Simulation summary

When tetragonal Sc$_2$AlN$_3$ [I4/mmm, tetragonal] is calculated with LDA, the E$_{form}$ is -2.0 eV atom⁻¹.
When hexagonal IrCo$_2$Ni [P$\bar{6}$m2, hexagonal] (cell parameters taken from FeCo$_2$Ni) is calculated with r²SCAN, the net spin moment is 1.2 μ_B/atom.
We ran HSE06@PBE on hexagonal BN ((0001) in-plane biaxial strain of -2%) and found that its calculated energy band gap is 4.9 eV. Experiment gives unstrained BN (hexagonal, P63/mmc) a band gap of 5.9 eV (direct).
When rhombohedral TiSiC$_2$ [R3m, rhombohedral] is calculated with PBEsol, the single-crystal elastic constant C13 is 102.2 GPa, the single-crystal elastic constant C33 is 372.2 GPa, the single-crystal elastic constant C44 is 23.70 GPa and the Poisson's ratio (Voigt–Reuss–Hill average) is 0.348.
When orthorhombic Pb$_2$WO$_5$ [Pnma, orthorhombic] is calculated with PBEsol (remark: doubtful: it includes the strain energy of another functional's geometry), the E$_{form}$ is -1.7 eV atom⁻¹.
When tetragonal Ru$_2$NiSi$_6$ [I4/mmm, tetragonal] (cell parameters taken from Co$_2$NiSi$_6$) is calculated with PBEsol, the density of states N(E) averaged over approximately E$_F$ ± 0.2 eV is 0.403 states/eV per atom.
We ran r2SCAN+rVV10 on tetragonal MnFePdNi$_5$ [P4/mmm, tetragonal] and found that its density of states N(E) averaged over approximately E$_F$ ± 0.2 eV is 0.487 states/eV per atom, its spin polarization ratio near the Fermi energy is -41.19 % and its largest atomic spin magnetic moment is 3.638 μ_B.
When tetragonal CsBrF [I4/mmm, tetragonal] ((001) in-plane biaxial strain of +0.75%) is calculated with PBEsol, the average volume per atom is 30 Å^3/atom.
When α-Ti [P6$_3$/mmc, hexagonal] is calculated with PW91, the average volume per atom is 17 Å^3/atom. Measurements on it find a volume of 17.64 Å³/atom (diffraction).
We ran LDA on a 2D sheet of BiSbIBr$_5$ (biaxially strained in plane by +0.75%) (remark: doubtful) and found that its VBM depth below vacuum is 7.1 eV.
When rhombohedral ScInO$_3$ [R3c, rhombohedral] (-4.5% biaxial (0001) strain at constant perpendicular cell length) is calculated with PET-OMAD-S (machine-learned potential), the lowest optical-branch frequency at the BZ center (negative for an imaginary mode) is 144.7 cm⁻¹.
We ran PBEsol on monoclinic MnFe$_2$Ni$_3$ [C2/m, monoclinic] and found that its E$_{form}$ is 0.1 eV atom⁻¹.